DFT results

| Formula | Symmetry | System | lab value | Functional | Result |
|---|---|---|---|---|---|
| c-ZrO$_{2}$ | - | - | a = 5.08 Å (fluorite) | GGA-PBE | a 5.118 Å |
| trigonal ordered ZnS$_{0.5}$Se$_{0.5}$ | P3m1 | antimony incorporated on the selenium sublattice (Sb$_{Se}$) (site 2 of 4), Sb doping level: 25% | - | r²SCAN | a 3.895 Å; cell length c 26.29 Å; average distance from the dopant site to its 4 nearest neighbors 2.622 Å; relative change in volume per atom 2.187 % |
| orthorhombic Zn$_{4}$AgNi$_{3}$ | Cmmm | - | - | GGA-PBEsol | a 6.101 Å; lattice constant b 11.98 Å; cell length c 2.715 Å; density ρ 9.128 g/cc; mean nearest-neighbor separation 2.510 Å; minimum interatomic distance 2.479 Å |
| Li2AuP | P-3m1 | under +1.2% of biaxial strain in the (0001) plane (on the ordered crystal's own axes) | - | GGA-PBEsol | a 4.282 Å; cell length c 7.697 Å |
| orthorhombic Ti$_{2}$ZrHfO$_{8}$ | Cmm2 | phosphorus incorporated on the oxygen sublattice (P$_{O}$) (site 2 of 4), P doping level: 6.25% | - | GGA-PBEsol | a 6.578 Å; lattice constant b 7.331 Å; cell length c 6.229 Å; average distance from the dopant site to its 3 nearest neighbors 2.449 Å; relative change in volume per atom 9.322 % |
| rhombohedral Sb$_{2}$FeGaO$_{6}$ | R3 | germanium incorporated on the antimony sublattice (Ge$_{Sb}$) (site 2 of 2), substituted fraction x = 1/6 | - | GGA-PBE | a 5.605 Å; cell length c 14.39 Å; average distance from the dopant site to its 3 nearest neighbors 1.900 Å; relative change in volume per atom -2.483 % |
| cubic HfSrO$_{3}$ | - | - | a = 4.08 Å (E2_1 (perovskite type), listed as cubic, diffraction) | r²SCAN | a 4.106 Å |
| orthorhombic ordered Ge$_{0.125}$Si$_{0.875}$ | Pmm2 | antimony incorporated on the germanium sublattice (Sb$_{Ge}$), substituted fraction x = 1/4 | - | GGA-PBEsol | a 3.874 Å; lattice constant b 7.747 Å; cell length c 5.485 Å; average distance from the dopant site to its 4 nearest neighbors 2.574 Å; relative change in volume per atom 1.141 % |
| monoclinic ordered MoS$_{1.5}$Se$_{0.5}$ | Cm | - | - | rev-vdW-DF2 | a 12.62 Å; lattice constant b 3.204 Å; cell length c 5.544 Å; density ρ 5.498 g/cc; mean nearest-neighbor separation 2.429 Å; conventional-cell β 98.32 ° |
| rhombohedral MgGeO$_{3}$ | R32 | - | MgGeO3 (ilmenite, R-3): density 4.97 g/cm³ | GGA-PBEsol | a 5.012 Å; cell length c 13.36 Å; density ρ 4.966 g/cc; mean nearest-neighbor separation 1.933 Å; average bond length from Ge to its 6 closest atoms 1.927 Å |
| rhombohedral NbTaLi$_{2}$O$_{6}$ | R3 | tungsten incorporated on the niobium sublattice (W$_{Nb}$), substituted fraction x = 1/4 | - | GGA-PBEsol | a 5.144 Å; cell length c 13.76 Å; average distance from the dopant site to its 6 nearest neighbors 1.944 Å; relative change in volume per atom -0.047 % |
| mullite-type Al$_{4}$Bi$_{2}$O$_{9}$ | - | - | a = 7.725, b = 8.116, c = 5.698 Å (300 K, diffraction, on the paper's own axes) | GGA-PBEsol | a 7.692 Å; lattice constant b 8.153 Å; cell length c 5.708 Å |